Simulation summary

ω-Mo by PET-OMat-S (machine-learned potential) => softest optical mode frequency at q = 0 (negative if unstable) -199.5 cm-1
ReTiS3Te (P3m1, #156) by MACE-MPA-0 (machine-learned potential) (remark: doubtful: it includes the strain energy of another functional's geometry) => E_f -0.54 eV atom⁻¹
Al4Ba (I4/mmm, #139), +1.5% equibiaxial strain in (001) by DFT (PBEsol) => average volume per atom 23.5 Å3/atom
ordered Mg0.5Zn0.5O (P3m1, #156), P3m1 atomic arrangement with 12% mixed pairs by rigid-ion Morse (force field) => average volume per atom 11.8 Å3/atom
Pb2ZrHfO6 (Amm2) by DFT (PBEsol) => crystallographic density Dx 9.040 g/cc, avg. NN distance rNN 2.093 Å, lattice parameter a 8.221 Å, unit cell dimension b 5.842 Å, lattice constant c 5.967 Å, average nearest-neighbor distance at the 6-coordinate Hf site 2.087 Å
MgFeO2 (P4/mmm) by DFT (PBE) => E_f -1.58 eV atom⁻¹
Ni3Al4 (C2/m) by DFT (PBEsol) => lattice parameter a 11.29 Å, unit cell dimension b 3.841 Å, lattice constant c 4.751 Å, crystallographic density Dx 4.806 g/cc, avg. NN distance rNN 2.392 Å, lattice angle β of the conventional cell 107.7 deg
Ru3PtSiGe3 (Pm, #6) by DFT-LDA => density of states within about 0.2 eV of the Fermi energy 0.468 states/eV per atom
NiFe (R-3m, #166) by MACE-MPA-0 (machine-learned potential) => average volume per atom 11.4 Å3/atom [lab value: NiFe (P4/mmm): volume = 11.49 Å³/atom (diffraction)]
ordered CaZr0.5Ti0.5O3 (Pmm2, #25) by rigid-ion Morse (force field) (remark: doubtful: it relaxed to a cell whose proportions differ from the given one's by over 8%) => average volume per atom 12.9 Å3/atom
AlB2-type ZrB2 (P6/mmm), -1.2% biaxial strain in the (0001) plane by AM05 => density of states within about 0.2 eV of the Fermi energy 0.098 states/eV per atom, E_strain 5.228 meV per atom, average of the two in-plane principal stresses (tension taken as positive) -7.118 GPa
Hf2PbSrO6 (I4mm, #107) by MACE-MPA-0 (machine-learned potential) (remark: without LO-TO splitting) => highest Γ-point phonon frequency 788 cm-1
NiPtCo2Fe2 (P4mm, #99), -1.2% equibiaxial strain in (001) by EAM (force field) => E_strain 1.644 meV per atom, average of the two in-plane principal stresses (tension taken as positive) -1.879 GPa
HgPbSe2 (P3m1) by PBE+D3 => conduction-band effective mass 0.17 mₑ
FeCo3PtNi3 (P4mm), +2% uniaxial strain along [001], other dimensions held by DFT (PBE) => magnetic moment per atom 1.28 μB/atom
ordered In0.25Ga0.5Al0.25As (Pm, #6), uniaxial strain ε = +0.8% along [010] by DFT (PBEsol) => hole conductivity effective mass (directional harmonic mean) 0.083 mₑ, E_strain 0.435 meV per atom, uniaxial stress (tension positive) 0.772 GPa
ordered Ba0.5Sr0.5TiO3 (I4mm, #107), +1.2% equibiaxial strain in (001) by DFT (PBEsol) => conduction-band effective mass 0.58 mₑ
CoFeB2 (P2_1/m, #11), -3% equibiaxial strain in (100) by DFT (PBEsol) => magnetic moment per atom 0.24 μB/atom
CsBr2F (P4/mmm, #123) by PET-MAD-S 1.6 (machine-learned potential) => average volume per atom 33.6 Å3/atom
InTe (Fm-3m, #225), at a pressure of 1 GPa by DFT (PBE) => average volume per atom 30.3 Å3/atom [lab value: InTe (Fm-3m) at ambient pressure: volume = 29.22 Å³/atom (diffraction)]
PtCo2Fe3 (P-3m1, #164) by DFT (r2SCAN) => magnetic moment per atom 2.22 μB/atom
ordered Sn0.1Ge0.7Si0.2 (R3m, #160), +2% biaxial strain parallel to (0001), zero out-of-plane strain by optB88-vdW => calculated band gap 0.00 eV
Cu2BaO2 (I4_1/amd, #141), -1.5% equibiaxial strain in (100) by CHGNet 0.3.0 (machine-learned potential) => E_strain 3.178 meV per atom, average of the two in-plane principal stresses (tension taken as positive) -2.020 GPa
Pb3SeO6 (Cmcm) by vdW-DF-C09 (remark: doubtful: it includes the strain energy of another functional's geometry) => E_f -0.89 eV atom⁻¹
rock-salt KBr (Fm-3m, #225) by GW (G0W0 from PBEsol) => calculated lowest direct bandgap 7.044 eV [lab value: band gap = 7.4 eV]
MnRb2Te2 (Ibam, #72), -2.25% equibiaxial strain in (001) by DFT (PBE) => max. atomic spin moment ms 4.683 μB, E_strain 4.891 meV per atom, average of the two in-plane principal stresses (tension taken as positive) -0.903 GPa
Fe6ZrGe6 (P6/mmm, #191) by DFT (PBE) => average volume per atom 13.9 Å3/atom [lab value: volume = 13.59 Å³/atom (diffraction)]
CaBaAsI (Pmm2, #25) by PBEsol+D3(BJ) => calculated lowest direct bandgap 0.942 eV
α-LiAlO2 (R-3m), -1.5% uniaxial strain along [0001], other dimensions held by DFT (PBE) => E_strain 1.725 meV per atom, uniaxial stress (tension positive) -3.912 GPa
Bi2MnS4, two-dimensional (2D) nanosheet, isotropic in-plane strain of -1% by AM05 => electron affinity χ 4.51 eV
rutile GeO2, +0.5% equibiaxial strain in (001) by DFT (PBEsol) => out-of-plane strain normal to (001) -0.306 %
In3NSb2 (P3m1, #156) by DFT (r2SCAN) => density of states within about 0.2 eV of the Fermi energy 0.208 states/eV per atom